Computed values

r²SCAN run on ordered InSb0.5As0.5(114) (#115) finished: surface formation energy = 0.47 J/m2
HSE06 run on brookite TiO2 (Pbca) finished: average volume per atom = 10.6 Å³ per atom; vs measured: volume = 10.72 Å³/atom (diffraction)
HSE06 run on SbSe2 (#12) finished: calculated VBM–CBM gap = 1.07 eV
r²SCAN run on AlPdTh (#189) finished: average volume per atom = 21.4 Å³ per atom
r²SCAN run on Ca3Mg7Pt4 (C2/m), (20-3) surface finished: surface formation energy = 0.92 J/m2
HSE06 run on Ba3O5Zr (#140) finished: calculated VBM–CBM gap = 4.06 eV
r2SCAN+rVV10 run on CdHgOSe (#29) finished: heat of formation = -0.64 eV per atom
r²SCAN run on Nb2BeSi (P21/m) finished: ρ = 6.52 g/cm3, E_hull (compound itself excluded from the hull) = -49 meV atom⁻¹, E_coh = 5.98 eV per atom, density of states at the Fermi level = 0.24 per eV per atom
r2SCAN+rVV10 run on TlNb6Se8 (P-3) finished: heat of formation = -0.99 eV per atom
r²SCAN run on Au2In2NaSr (#31) finished: heat of formation = -0.58 eV per atom
r2SCAN with the RPA's correction run on NSi3V5 (#193), neutral vacancy on the N sublattice finished: nitrogen vacancy energy E_vac with the random-phase approximation (RPA) correction = 0.90 eV
r²SCAN run on Fe11Rh5 (P4/mmm) finished: highest magnetic moment on any atom = 3.22 μ_B, magnetization = 2.14 T, magnitude of the spin polarization at the Fermi level = 49 %, lowest energy among non-FM spin configurations, referenced to FM = 138 meV per magnetic atom
HSE06 run on BBaS3 (#14) finished: calculated VBM–CBM gap = 3.70 eV
a learned potential, on slabs that it relaxed and DFT didn't run on orthorhombic CaO3Ti finished: Wulff-averaged surface energy from slabs optimized by a machine learning interatomic potential without DFT relaxation = 1.30 J/m2, relative area of the predominant {hkl} family on the equilibrium crystal shape (ECS), from MLIP-optimized slabs without DFT reoptimization = 48 %, Wulff shape flatness (MLIP-relaxed slabs, no DFT relaxation) = 1.01, elongation of the Wulff polyhedron based on surface slabs relaxed by a machine-learned force field instead of DFT = 1.006, sphericity Ψ of the Wulff construction from slabs optimized with a machine-learned interatomic potential and not with DFT = 0.93
r²SCAN run on CoFe6Si (#123) (remark: 39% if the elements aren't told apart) finished: percentage of total facet area from the dominant form in the equilibrium morphology = 22 %
r2SCAN+rVV10 run on Bi2BrO4Y (#123) finished: magnetic moment = 0.00 μB per atom
rev-vdW-DF2 run on Ge3Se2Te (#156) finished: average volume per atom = 24.5 Å³ per atom
r2SCAN+rVV10 run on Ge2HfZr2 (#127) finished: magnetic moment = 0.00 μB per atom
r2SCAN+rVV10 run on Cd2CuGaSe4 (#121) finished: A({001})/A_total from the Wulff construction = 1.3 %
r2SCAN, harmonic run on LaPd2B2C (I4/mmm) finished: minimum optical phonon frequency at q = 0 (r2SCAN, imaginary given as negative) = 107 cm-1, frequency of the top phonon branch at Γ at the r2SCAN level, ignoring LO-TO splitting = 1325 cm-1, r2SCAN minimum phonon frequency ω_min over cell-doubling modes (< 0 if imaginary) = 75 cm-1, largest imaginary phonon frequency (r2SCAN, given as negative, 0 if none) = 0 cm-1, highest r2SCAN phonon frequency = 1325 cm-1, mean vibrational frequency from the r²SCAN functional = 330 cm-1
r²SCAN run on Al3AuGe2Mg3 (#189) finished: heat of formation = -0.31 eV per atom
a search for surface states (r2SCAN) run on AgNO3 (#167) (remark: may differ on a face or cut of like energy) finished: calculated intrusion of empty surface bands into the bulk gap = 0.00 eV, calculated intrusion of filled surface bands into the bulk gap = 0.06 eV, calculated total extent of surface states into the band gap = 0.06 eV
the study of doping limits (r2SCAN+rVV10, against HSE06's band edges) run on C2N2PbS2 (#15) finished: EC − EF at the n-type doping limit = 1.43 eV
LDA run on Ga2GeMgN4 (#121) finished: bulk modulus = 185 GPa